triclinic ThV$_{2}$O$_{7}$·2H$_{2}$O (P$\bar{1}$, #2) | DFT (r2SCAN) | volume 11.8 Å³/atom; vs observed: volume = 11.82 Å³/atom (296 K, diffraction)
monoclinic SrFeO$_{3}$ (C2/m, #12) | r2SCAN+U | volume 11.8 Å³/atom
trigonal Ti$_{3}$NbSn$_{2}$C$_{2}$ (P3m1, #156) | DFT (r2SCAN) | volume 15.1 Å³/atom
monoclinic Y$_{2}$TeO$_{6}$ (P2$_{1}$/c, #14) | DFT (r2SCAN) | volume 13.9 Å³/atom; vs observed: Y2TeO6 (P212121): volume = 13.08 Å³/atom (293 K, diffraction)
tetragonal Mg$_{5}$Zr (P4/mmm, #123) | DFT (r2SCAN) | volume 22.3 Å³/atom
monoclinic Hf$_{3}$Pd$_{4}$Sb$_{4}$ (Pm, #6) | DFT (r2SCAN) | volume 20.7 Å³/atom
monoclinic C$_{3}$H$_{7}$ClFN (P2$_{1}$/c, #14) | r2SCAN+rVV10 | volume 8.8 Å³/atom; vs observed: volume = 9.50 Å³/atom (93 K, diffraction)
trigonal TlAgNpBr$_{6}$ (P$\bar{3}$1c, #163) | r2SCAN+U | volume 36.7 Å³/atom
hexagonal Hf$_{3}$NiAu$_{2}$Al$_{3}$ (P$\bar{6}$2m, #189) | DFT (r2SCAN) | volume 17.3 Å³/atom
tetragonal RaMg$_{2}$OsH$_{8}$ (P4$_{2}$/mmc, #131) | DFT (r2SCAN) | volume 11.5 Å³/atom
orthorhombic Ba$_{7}$Tl$_{3}$O$_{2}$ (Cmmm, #65) | DFT (r2SCAN) | volume 33.3 Å³/atom
RbAg2Br6 (C2/m) | r2SCAN+rVV10 | volume 33.8 Å³/atom